Calculated properties

Co2FeAl (space group Fm-3m), on the lattice of Co2FeSi | PBE | net spin moment 1.24 Bohr magnetons per atom [expt.: unstrained Co2FeAl (L2_1 Heusler, partly disordered, Fm-3m): saturation moment per atom = 1.323 μB (SQUID magnetometry)]
RuV2NbO8 (space group C2/m) | PBE | net spin moment 0.08 Bohr magnetons per atom
MnZnTe2 (space group P-4m2), -0.75% biaxial strain in the (001) plane | PBEsol | net spin moment 0.00 Bohr magnetons per atom
LiCuCoO2 (space group Pnma) | PBE+U | net spin moment 0.00 Bohr magnetons per atom
CrZn2Te3 (space group Imm2), at 6 GPa | PBE | net spin moment 0.67 Bohr magnetons per atom
VSn3S7Se (space group P3m1) | r2SCAN | net spin moment 0.09 Bohr magnetons per atom
NaCl-type cerium monotelluride | SCAN (remark: doubtful: the cell isn't fully relaxed) | net spin moment 0.71 Bohr magnetons per atom
Cd3MnAs2I2 (space group P3m1), spins ferromagnetic | LDA | net spin moment 0.61 Bohr magnetons per atom
Heusler Co2FeSn (space group Fm-3m) | LDA | net spin moment 1.28 Bohr magnetons per atom [expt.: Co2FeSn (Fm-3m): saturation moment per atom = 1.295 μB (film, 5 K, magnetometry)]
Li3Os3PdO8 (space group R-3m) | r2SCAN | net spin moment 0.20 Bohr magnetons per atom
RuNbO4 (space group Cmmm) | PBEsol | net spin moment 0.15 Bohr magnetons per atom
LiGaV2O7 (space group C2) | r2SCAN | net spin moment 0.00 Bohr magnetons per atom